Computed values

## rhombohedral Co<sub>3</sub>Al<sub>2</sub> (R-3m, rhombohedral), under uniaxial strain of -0.8% in the [0001] direction
r²SCAN results
lattice parameter a: 4.945 Å
length of lattice vector c: 18.03 Å
density: 6.021 g/cm³
avg. NN distance r<sub>NN</sub>: 2.452 Å
shortest Al–X distance (X in the first shell): 2.445 Å
maximum first-shell Al–neighbour separation r<sub>max</sub>: 2.599 Å

## tetragonal ordered MnS<sub>0.5</sub>Se<sub>0.5</sub> (I4<sub>1</sub>/amd, tetragonal)
MACE-MPA-0 (machine-learned potential) results
remark: not the ground state
bulk elastic modulus: 53 GPa

## monoclinic NiN<sub>4</sub>H<sub>6</sub>O<sub>4</sub> (C2/m, monoclinic), under 4 GPa
HSE results
calculated minimum direct band gap: 3.296 eV
median photon energy of the optical transitions: 8.582 eV

## orthorhombic ordered TiBr<sub>2.5</sub>Cl<sub>0.5</sub> (Amm2, orthorhombic)
rVV10 results
formation energy: -1.57 eV per atom

## Ir$_6$WMoGe$_8$ (No. 146), P = 16 GPa
revTPSS results
mean density of states in a window of roughly ±0.4 eV centred on E<sub>F</sub>: 0.510 states/eV per atom

## rhombohedral ScInTe<sub>2</sub> (R-3m, rhombohedral)
GGA-PBEsol results
remark: without LO-TO splitting
highest-frequency Γ mode without LO–TO splitting: 242 cm^-1

## tetragonal Ta<sub>5</sub>VPt<sub>2</sub> (P-4m2, tetragonal), (110)-layered antiferromagnetic order
r²SCAN results
mean density of states in a window of roughly ±0.4 eV centred on E<sub>F</sub>: 0.898 states/eV per atom
maximum site-projected spin moment: 0.984 μB

## trigonal Ga<sub>2</sub>Bi<sub>2</sub>Te<sub>5</sub> (P-3m1, trigonal)
r²SCAN+rVV10 results
mean atomic volume: 30.3 Å³ per atom

## cubic MgTaRuIr (F-43m, cubic)
HSE03 results
calculated minimum direct band gap: 0.307 eV

## monoclinic Gd<sub>2</sub>Mn<sub>2</sub>O<sub>7</sub> (C2/m, monoclinic), under uniaxial strain of -3.6% in the [100] direction, other dimensions fixed
GGA-PBEsol results
avg. NN distance r<sub>NN</sub>: 1.840 Å
shortest Gd–X distance (X in the first shell): 2.226 Å
maximum first-shell Gd–neighbour separation r<sub>max</sub>: 2.278 Å

## trigonal NbPtSTe<sub>3</sub> (P3m1, trigonal)
r²SCAN+SOC results
remark: doubtful: it includes the strain energy of another functional's geometry
formation energy: -0.53 eV per atom

## Cr4AgCdSe8 (F-43m)
LDA results
formation energy: -0.35 eV per atom

## triclinic YSc<sub>2</sub>GaN<sub>4</sub> (P1, triclinic), ordered, space group P1, 54% unlike pairs
GGA-PBEsol results
remark: doubtful: it relaxed to a cell whose proportions differ from the given one's by over 8%
formation energy: -1.46 eV per atom

## orthorhombic CaMg<sub>3</sub>La<sub>2</sub>Pt<sub>4</sub> (C222, orthorhombic)
N12 results
formation energy: -0.73 eV per atom

## hexagonal Sc<sub>2</sub>Zn<sub>2</sub>SiGe (P-6m2, hexagonal)
PET-OMat-S (machine-learned potential) results
single-crystal elastic constant C44: 69.98 GPa
isotropic Poisson ratio (VRH): 0.258
aggregate compressional wave velocity V<sub>P</sub>: 5.408 km s⁻¹
polycrystalline transverse sound velocity: 3.091 km s⁻¹
elastic Debye temperature θ<sub>D</sub>: 396.7 K

## trigonal Ca<sub>2</sub>PbI<sub>6</sub> (P-31m, trigonal)
r²SCAN+D3(BJ) results
bulk elastic modulus: 13 GPa

## FeSn5 (I4/mcm)
HSE results
calculated energy band gap: 0.00 eV

## orthorhombic AgCrF<sub>5</sub> (Immm, orthorhombic), ferromagnetic
OFR2 results
calculated energy band gap: 0.00 eV

## titanite-type CaGe<sub>2</sub>O<sub>5</sub> (C2/c, monoclinic), -1.2% (100) biaxial strain
GGA-PBEsol results
m<sub>e</sub>*: 0.35 m0

## Sb4MnSe8 (R-3m), on the lattice of Ti4MnSe8
TASK results
mean density of states in a window of roughly ±0.4 eV centred on E<sub>F</sub>: 0.236 states/eV per atom
spin polarisation in the vicinity of the Fermi level: 6.50 %
maximum site-projected spin moment: 3.911 μB

## tetragonal TaCoGe<sub>2</sub> (P4/nmm, tetragonal)
HSE results
bulk elastic modulus: 187 GPa

## orthorhombic Mg<sub>3</sub>P<sub>2</sub>O<sub>8</sub> (Cmce, orthorhombic)
r²SCAN results
mean atomic volume: 9.8 Å³ per atom
experiment: Mg3P2O8 (P21/c): volume = 12.18 Å³/atom (diffraction)

## rhombohedral Ti<sub>4</sub>Te<sub>3</sub>SeH<sub>4</sub>I<sub>4</sub> (R3m, rhombohedral)
LDA results
calculated energy band gap: 0.79 eV

## trigonal Cd<sub>5</sub>PbS<sub>5</sub>Te (P3m1, trigonal)
GGA-PBEsol results
remark: without LO-TO splitting
highest-frequency Γ mode without LO–TO splitting: 295 cm^-1